First-principles data

According to HSE06, CsRbTe2 in Pmc21 (+1% biaxial strain in the (001) plane) has a volume per atom of 44.8 Å³ per atom.
At the r2SCAN-L level, 4H-Ag in P63/mmc shows a volume per atom of 17.8 Å³ per atom. In the lab, it shows a volume of 18.04 Å³/atom (diffraction).
According to r²SCAN, Cu2InGaSeS3 in Cm has a volume per atom of 20.6 Å³ per atom.
At the HSE06 level, LaFeF6 in Fm-3m (+1.6% biaxial strain in the (110) plane) shows a volume per atom of 19.7 Å³ per atom.